compound; space group; case; observed; theory; remark; result
AgBS2; #15; biaxially strained by -3% in the (001) plane; -; r²SCAN+D3(BJ); doubtful: it relaxed to a cell whose proportions differ from the given one's by over 8%; volume 17.9 Å³ per atom
ZnO; #160; -; ZnO (phase not stated): band gap = 3.35 eV (bulk, listed as optical band gap); HSE06; -; computed band gap 2.45 eV
Y2ZnNi3; R-3m; -; -; PBEsol+SOC; -; density of states within about 0.2 eV of the Fermi level 0.694 states/eV per atom
Zn2CaP2; #164; -; volume = 19.31 Å³/atom (diffraction); PET-MAD-S 1.6 (machine-learned potential); -; volume 19.0 Å³ per atom